Simulation summary

* antifluorite Mg2Sn (space group Fm-3m), at 3 GPa: r²SCAN calculated smallest direct gap 2.311 eV [measured: Mg2Sn (Fm-3m) at ambient pressure: smallest direct gap 1.2 eV]
* CdBr<sub>2</sub>, atomically thin sheet, +0.75% biaxial strain in its plane: GGA-PBE calculated smallest direct gap 3.220 eV
* SnZrBa<sub>2</sub>O<sub>6</sub> (space group Fm-3m, #225): GW (G0W0 from PBE) calculated smallest direct gap 5.430 eV [measured: BaZr0.5Sn0.5O3 (alloy, Pm-3m): band gap 4.2 eV (UV-vis diffuse reflectance at room temperature)]
* Pb2SSe (space group P4/mmm), +2.4% biaxial strain in the (110) plane, other dimensions held: HSE06 calculated smallest direct gap 0.665 eV [measured: unstrained PbS0.5Se0.5 (alloy, Fm-3m): band gap 0.33 eV (300 K)]
* YLaN<sub>2</sub> (space group C2/m, #12), +2.25% shear strain between [010] and [001]: r²SCAN calculated smallest direct gap 0.509 eV
* RbI (space group Fm-3m, #225), on the lattice of KI: HSE06@PBE calculated smallest direct gap 5.028 eV [measured: unstrained RbI (rocksalt, Fm-3m): band gap 6.1 eV]
* AlScO<sub>3</sub> (space group Cm, #8): r²SCAN calculated smallest direct gap 3.607 eV
* ScIn2GaO6 (space group R3): PBE0 calculated smallest direct gap 4.540 eV
* ordered Sn<sub>0.5</sub>Ge<sub>0.5</sub>Si<sub>2</sub>N<sub>4</sub> (space group Pm, #6): GFN1-xTB (tight binding) calculated smallest direct gap 1.948 eV
* Sn<sub>3</sub>TiS<sub>8</sub>, atomically thin sheet, on the lattice of ZrSn3S8: rSCAN calculated smallest direct gap 1.266 eV
* ordered Ba<sub>0.5</sub>Sr<sub>0.5</sub>ZrO<sub>3</sub> (space group Pmm2, #25), -1.5% uniaxial strain along [001]: PBEsol0 calculated smallest direct gap 5.773 eV
* Mg<sub>2</sub>CaAs<sub>2</sub> (space group P-3m1, #164), -0.8% biaxial strain in the (0001) plane: HSE06@PBE calculated smallest direct gap 2.523 eV
* AlTaO4 (space group P-4m2): GW (G0W0 from PBE) calculated smallest direct gap 4.417 eV
* SnSSe (space group P-3m1, #164), +0.5% biaxial strain in the (0001) plane: HSE06@PBE calculated smallest direct gap 1.824 eV
* fluorite TiO<sub>2</sub> (space group Fm-3m, #225): GFN1-xTB (tight binding) calculated smallest direct gap 0.562 eV [measured: TiO2 (anatase, I41/amd): smallest direct gap 3.98 eV (experiment quoted from earlier work)]
* AlGa<sub>5</sub>Sb<sub>6</sub> (space group Cm, #8), +1.8% shear strain between [010] and [100]: GGA-PBEsol (remark: doubtful: the gap is so narrow that the bands may be crossed or inverted) calculated smallest direct gap 0.118 eV